compound & space group & system & functional & remark & average volume per atom [Å³ per atom] & experimental value \\
\hline
ordered PbZr₀.₅Ti₀.₅O₃ & #25 & (001)-plane biaxial strain: -1% & SCAN & - & 14 & - \\
AgCuSn & #139 & - & PET-MAD-S 1.6 (machine-learned potential) & - & 18 & - \\
Na2GeO3 & Cmc21 & - & SevenNet-l3i5 (machine-learned potential) & - & 14 & volume = 13.83 Å³/atom (diffraction) \\
NaSn₃ & #221 & ε_[001] = -1.2%, uniaxial & PBEsol & - & 25 & - \\
TiAgAl₂ & #123 & - & PBEsol & - & 16 & - \\
ZnIn₂PbO₆ & #187 & - & PBE & - & 14 & - \\
BN & #42 & (010)-plane biaxial strain: -1.2% & rev-vdW-DF2 & - & 9 & unstrained BN (F-43m): volume = 5.91 Å³/atom (diffraction) \\
LaYAl₂O₆ & #121 & ε_[001] = +1%, uniaxial & SevenNet-l3i5 (machine-learned potential) & - & 11 & - \\
ordered Mg₀.₅Zn₀.₅O & #156 & ε_[0001] = -0.8%, uniaxial & PBE & - & 12 & - \\
HfRu₂IrO₈ & #47 & (100)-plane biaxial strain: +3% & PBE & - & 12 & - \\
Ta₂W₃CN₄ & #38 & ε_[001] = +1%, uniaxial & PBEsol & - & 10 & - \\
CaMgMn₂Bi₄ & #25 & P = 4 GPa & PET-OMat-S (machine-learned potential) & - & 24 & - \\
Co₃NiSi₈ & #221 & P = 12 GPa & GFN1-xTB (tight binding) & - & 13 & - \\
Mg₃P₂ & #164 & - & r2SCAN+D3(BJ) & - & 19 & Mg3P2 (Pn-3m): volume = 20.75 Å³/atom (diffraction) \\
ReCoB & #62 & - & PBE & - & 10 & volume = 9.94 Å³/atom (diffraction) \\
TiZr3O8 & I4/mmm & - & r2SCAN+rVV10 & - & 10 & - \\
TiSiO4 & P2 & -1.2% uniaxial strain along [010] & r²SCAN & - & 16 & - \\
SnSi₆C₇ & #160 & - & GFN1-xTB (tight binding) & - & 12 & - \\
KRbInCuCl₆ & #216 & - & PBEsol & - & 25 & - \\
GaB3N3P & Pmm2 & at 8 GPa & rev-vdW-DF2 & - & 10 & - \\
InGaScSb₃ & #107 & - & PBE & - & 27 & - \\
ordered WS₁.₂₅Se₀.₇₅ & #156 & (0001)-plane biaxial strain: -0.5% & PET-MAD-S 1.6+D3(BJ) (machine-learned potential) & - & 19 & - \\
MnIn2TiO6 & P-6m2 & -3% uniaxial strain along [11-20] & LDA & - & 11 & - \\
TlBiSe₂ & #166 & - & rev-vdW-DF2 & - & 31 & - \\
NbZrSi2O8 & I-4m2 & - & PBE & - & 11 & - \\
ordered Rb₀.₅K₀.₅CaF₃ & #225 & - & PBEsol & - & 17 & - \\
chalcopyrite ZnGeP₂ & #122 & - & PBE & - & 21 & volume = 20.05 Å³/atom (diffraction) \\
LiBi & #123 & P = 1 GPa & CHGNet 0.3.0 (machine-learned potential) & - & 24 & - \\
ZnCr₂O₄ & #141 & - & rigid-ion Morse (force field) & doubtful & 10 & ZnCr2O4 (Fd-3m): volume = 10.32 Å³/atom (298 K, diffraction) \\
NbN & #225 & - & PBEsol & - & 10 & volume = 10.57 Å³/atom (diffraction) \\
VSnSe4 & P-3m1 & +0.75% uniaxial strain along [11-20] & PBE+D3(BJ) & - & 22 & - \\
Pb₂SnHfO₆ & #99 & - & PBE & - & 14 & - \\